First-principles data

MACE-MPA-0+D3(BJ) (machine-learned potential) predicts that monoclinic SnCuO2 in C2/m, monoclinic (-1.5% biaxial strain in the (010) plane) has a total energy per atom referenced to zero strain of 2.000 meV atom⁻¹ and a ⟨σ∥⟩ (tension positive) of -1.258 GPa.
revTPSS gives rhombohedral HgMg4S5 in R-3m, rhombohedral a theoretical energy gap of 1.05 eV.
DFT-PBEsol gives monoclinic Au5Cr in C2/m, monoclinic (-1% uniaxial strain along [001]) an a of 4.985 angstrom, a cell length b of 8.569 angstrom, a c-axis lattice parameter of 4.912 angstrom, a density of 17.34 g/cc, a mean nearest-neighbour distance of 2.823 angstrom and a minimum distance from Au to its nearest neighbors of 2.789 angstrom.
hybrid DFT (HSE06) predicts that orthorhombic TaCu2LiSeS3 in Imm2, orthorhombic has an energy relative to the Cm ordering of 1.497 meV atom⁻¹.
DFT (r2SCAN) predicts that tetragonal NiCuZr4 in I422, tetragonal has a compression modulus of 118 GPa.
DFT (r2SCAN) gives monoclinic BaBiO3 in C2/m (+3% uniaxial strain along [001]) a maximum first-shell Bi–neighbour separation r_max of 2.325 angstrom and a mean transverse normal strain of -0.917 %.
Measurements on C30H18 (P21/c) find a volume of 9.30 Å³/atom (100 K, diffraction). PET-OMAD-S+D3(BJ) (machine-learned potential) gives C30H18 in P21/c an average volume per atom of 8.8 Å³ per atom.
TPSS gives cubic Pt6Ti2B in Fm-3m, cubic a mean density of states in a window of roughly ±0.2 eV centred on EF of 1.272 states/eV per atom, a spin polarisation near the Fermi level of 63.74 % and a maximum local spin moment of 0.869 μ_B.
MACE-MPA-0 (machine-learned potential) predicts that orthorhombic Zr7Sc in Immm, orthorhombic has a compression modulus of 81 GPa.
DFT (r2SCAN) predicts that tetragonal Ru5Ag4 in I4/mmm, tetragonal has an average volume per atom of 15.2 Å³ per atom.
hybrid DFT (HSE06) gives triclinic Mo2Ag2O7 (+2% biaxial strain in the (100) plane, other dimensions held) an electron band mass of 1.97 m0.
SevenNet-0 (machine-learned potential) predicts that orthorhombic CuPdCa in Imma, orthorhombic has an average volume per atom of 18.2 Å³ per atom.
DD-r²SCANH gives C6Cl4S4 in P21/c (+1.2% uniaxial strain along [001]) a theoretical energy gap of 3.21 eV.
DFT (r2SCAN) predicts that monoclinic In6AuNiCoPd in Pm, monoclinic (+3% biaxial strain in the (001) plane) has a maximum first-shell In–neighbour separation r_max of 3.442 angstrom and a perpendicular strain ε⊥ along the (001) normal of -2.456 %.
DFT (r2SCAN) predicts that SrFeN2 in Cmce (+2.25% biaxial strain in the (100) plane) has an a of 5.437 angstrom, a cell length b of 11.22 angstrom, a c-axis lattice parameter of 7.521 angstrom, a density of 4.965 g/cc, a mean nearest-neighbour distance of 1.967 angstrom and a minimum distance from Fe to its nearest neighbors of 1.739 angstrom.
r²SCAN+SOC predicts that tetragonal Hf2O in P42/mnm, tetragonal has a mean density of states in a window of roughly ±0.2 eV centred on EF of 0.397 states/eV per atom.
PET-OMat-S (machine-learned potential) gives HgMg3Se3Te in P3m1 a stiffness matrix element C44 of 12.64 GPa, a polycrystalline Poisson's ratio ν (Hill average) of 0.350, a polycrystalline P-wave velocity of 3.607 km s⁻¹, a transverse sound velocity vt of the polycrystalline aggregate of 1.733 km s⁻¹ and a Debye temperature from elastic constants of 188.0 K.
DFT-PBEsol gives monoclinic TaHfSiGe in P21/m, monoclinic a mean density of states in a window of roughly ±0.2 eV centred on EF of 0.433 states/eV per atom.
MACE-MPA-0+D3(BJ) (machine-learned potential) predicts that monoclinic HgAg4Ge2Te7 in Cc, monoclinic has a shear modulus (VRH average) of 8.77 GPa, a Hill-averaged Young's modulus of 24.29 GPa, a polycrystalline Poisson's ratio ν (Hill average) of 0.386, a polycrystalline P-wave velocity of 2.718 km s⁻¹, a transverse sound velocity vt of the polycrystalline aggregate of 1.173 km s⁻¹ and a Debye temperature from elastic constants of 125.5 K.
DFT (r2SCAN) gives rhombohedral AlGa3N3P in R3m, rhombohedral (-1.5% biaxial strain in the (0001) plane) an average volume per atom of 12.9 Å³ per atom.
DFT-PBEsol gives rhombohedral Ni3PdGeSi3 in R3, rhombohedral (-1% uniaxial strain along [11-20]) a mean density of states in a window of roughly ±0.2 eV centred on EF of 0.365 states/eV per atom, a total energy per atom referenced to zero strain of 0.407 meV atom⁻¹ and a uniaxial stress σ (positive in tension) of -1.102 GPa.
Stillinger-Weber (force field) predicts that orthorhombic Cd3Hg2Se4Te in Imm2, orthorhombic (-2% biaxial strain in the (100) plane) has a total energy per atom referenced to zero strain of 6.444 meV atom⁻¹ and a ⟨σ∥⟩ (tension positive) of -1.800 GPa.
hybrid DFT (HSE06) predicts that tetragonal GaAlPd10As2 in I4/mmm, tetragonal (remark: without LO-TO splitting) has a highest optical phonon frequency at Γ of 269 cm-1.
DFT-PBEsol predicts that tetragonal Sn2ZrHfAs2 in I-4m2, tetragonal has an enthalpy of formation of -0.55 eV per atom.